First-principles data

Q: What does DFT-PBEsol give for the V_C[0] defect in CHfW (space group No. 156) (27-atom supercell, referenced to the pure elements)?
A: The E_form is 2.7 eV.

Task: estimate the DFT-PBEsol result for a neutral C vacancy (next to 3 Si and 1 Sn) in GeSi3C3Sn (space group P3m1) (32-atom cell).
Answer: D(E) averaged from about 0.4 eV below to about 0.4 eV above EF 0.201 states/eV per atom

Task: estimate the DFT-r2SCAN result for F6TiTl2 (space group No. 164).
Answer: mass density 6.531 g/cm3, mean nearest-neighbour distance 2.107 Å, a-axis lattice constant 5.923 Å, c 4.776 Å and mean interatomic distance between thallium and its 12 nearest neighbouring atoms 3.014 Å
In the lab, it shows a = 5.961, c = 4.856 Å (powder X-ray diffraction).

Task: estimate the PET-MAD-S 1.6 (machine-learned potential) result for O6SW (space group No. 148).
Answer: Debye temperature from elastic constants 697.8 K